Simulation summary

Calculations on CaMgO6ScW (space group Cm) with DFT-PBEsol yield a V/N of 11.5 Å³/atom. Calculations on AlMgY2 (space group P4/mmm) with PET-OMAD-S (machine-learned potential) yield a V/N of 24.5 Å³/atom. Calculations on ordered Cs0.5K0.5Br0.5I0.5 (space group R3m) (+2% uniaxial strain along [0001]) with DFT-r2SCAN yield a V/N of 46.8 Å³/atom. Calculations on Cs2F6Hf (space group P-3m1) with MACE-MPA-0 (machine-learned potential) yield a V/N of 21.1 Å³/atom. Experimentally, it has a volume of 19.65 Å³/atom (diffraction). With vdW-DF, we obtain for Sc2In2AlN5 (space group R3m) a V/N of 12.0 Å³/atom. Calculations on Y2RuPtZn (space group Imm2) with DFT-PBEsol yield a V/N of 19.6 Å³/atom. Calculations on beta-HTa2 with SOGGA yield a V/N of 12.6 Å³/atom. Calculations on Ta2TiW3 (space group P4/mmm) with EAM (force field) yield a V/N of 16.7 Å³/atom. With DFT-r2SCAN, we obtain for SrCaMgP2 (space group Cmc21) a V/N of 24.9 Å³/atom. With MACE-MPA-0 (machine-learned potential), we obtain for GaGeMn (space group P4/nmm) (-1.6% uniaxial strain along [100]) a V/N of 14.8 Å³/atom. Calculations on CaCu2SSe (space group C2/m) with PET-MAD-S 1.6 (machine-learned potential) yield a V/N of 18.3 Å³/atom. With PET-MAD-S 1.6+D3(BJ) (machine-learned potential), we obtain for ordered Zn0.2Hg0.8S0.2Se0.2Te0.6 (space group Cm) a V/N of 30.0 Å³/atom. With DFT-PBEsol, we obtain for CaGeO8P2 (space group C2/m) a V/N of 11.6 Å³/atom. In experiments on CaGeO8P2 (C2/c), the volume is 11.48 Å³/atom (293 K, diffraction). With DFT-PBEsol, we obtain for Au4La (space group I4/mmm) a V/N of 20.9 Å³/atom. Calculations on Cs2F5MoO (space group I4mm) (-2.4% biaxial strain in the (001) plane) with PBEsol0 yield a V/N of 20.3 Å³/atom. With DFT-r2SCAN, we obtain for SrMg2TeO6 (space group R-3) (at 5 GPa) a V/N of 12.3 Å³/atom. Calculations on CaNi3Al2 (space group P6/mmm) with DFT (LDA) yield a V/N of 14.2 Å³/atom. Calculations on Al3Ga2InSb6 (space group P3m1) (at 4 GPa) with r2SCAN+D3(BJ)+SOC yield a V/N of 27.9 Å³/atom. With DFT-r2SCAN, we obtain for AuV (space group Pmma) a V/N of 15.1 Å³/atom. Calculations on SSeSnZn (space group R-3m) with DFT-r2SCAN yield a V/N of 21.5 Å³/atom. With DFT-PBEsol, we obtain for Ru4TiV3 (space group Im-3m) a V/N of 13.3 Å³/atom. Calculations on CsSScTe (space group R3m) with WC yield a V/N of 29.3 Å³/atom. Calculations on AlHKSb (space group R3m) with PET-MAD-S 1.6 (machine-learned potential) yield a V/N of 26.1 Å³/atom. Calculations on Ag2BaGaZn (space group I4mm) with r2SCAN+D3(BJ) yield a V/N of 22.8 Å³/atom. With DFT-PBEsol, we obtain for ZnRhF6 (space group R-3) (+2.4% biaxial strain in the (0001) plane) a V/N of 12.7 Å³/atom. Calculations on AlYO3 (space group P21/m) with DFT-r2SCAN yield a V/N of 13.8 Å³/atom. Measurements on AlYO3 (P63/mmc) find a volume of 12.34 Å³/atom (diffraction). With r2SCAN+rVV10, we obtain for Hf6Mn3NiIr2 (space group Immm) a V/N of 16.1 Å³/atom. Calculations on ordered Cd0.5Zn0.5S0.25Te0.5Se0.25 (space group Pm) with r2SCAN+SOC yield a V/N of 27.8 Å³/atom. With SevenNet-l3i5 (machine-learned potential), we obtain for FeIr3 (space group P2/m) a V/N of 13.8 Å³/atom. With DFT-r2SCAN, we obtain for AgIn2Sc (space group Fm-3m) a V/N of 21.2 Å³/atom. With SevenNet-0 (machine-learned potential), we obtain for CoGeSn (space group F-43m) a V/N of 17.8 Å³/atom. With DFT-r2SCAN, we obtain for ordered In0.5Al0.25Ga0.25Te0.25Se0.75 (space group Cm) a V/N of 28.9 Å³/atom.